DFT results

[r2SCAN+SOC] rhombohedral SrIrCuZn (R3m), [1-100] axis strained uniaxially by -1%: volume = 21.2 Å³ per atom
[r2SCAN+SOC] BaN6 (P21/m): volume = 16.2 Å³ per atom
[r2SCAN+D3(BJ)] monoclinic Te3SeO8 (Pm): volume = 15.1 Å³ per atom; vs experiment: Te3SeO8 (P-1): volume = 14.64 Å³/atom (diffraction)
[PBEsol] rhombohedral BaSe (R3m): volume = 35.2 Å³ per atom; vs experiment: BaSe (Fm-3m): volume = 35.94 Å³/atom (diffraction)